Calculated properties

crystal & space group & theory & volume [Å³/atom] & measured \\
\hline
tetragonal Cd5OS4 & I-4m2 & r²SCAN+rVV10 & 22.8 & - \\
orthorhombic Cu5Te4 & Amm2 & r2SCAN meta-GGA & 21.2 & - \\
Rb3As4OBr2Cl4F7 & P1 & HSE06 hybrid DFT & 28.9 & - \\
MoTe2 & P-3m1 & vdW-DF-cx & 24.6 & MoTe2 (P63/mmc): volume 24.96 Å³/atom (diffraction) \\
tetragonal BeCoFe & I4mm & r2SCAN meta-GGA & 10.2 & - \\
orthorhombic V3TaB6 & Amm2 & r2SCAN meta-GGA & 8.7 & - \\
monoclinic MoPb3O6 & P21/m & HSE06 hybrid DFT & 18.9 & - \\
Sn19Ge4 & I-43m & r2SCAN meta-GGA & 35.8 & - \\
cubic Bi3Pd & Im-3 & r²SCAN+rVV10 & 29.7 & - \\
monoclinic GaCdBaCsTe4 & C2/c & HSE06 hybrid DFT & 39.2 & - \\
tetragonal magnesium germanium nitride & I-42d & r²SCAN+rVV10 & 11.7 & - \\
Ga4Hf4N4S3 & P-3m1 & r²SCAN+rVV10 & 16.2 & - \\
monoclinic HfCeO4 & P2/c & HSE06 hybrid DFT & 12.6 & - \\
tetragonal GaZn2PN4 & I-42m & HSE06 hybrid DFT & 10.6 & - \\
orthorhombic SnGaZnAs3 & C2221 & r²SCAN+rVV10 & 24.1 & - \\
hexagonal Ir3Ta5O & P63/mcm & r2SCAN meta-GGA & 15.2 & - \\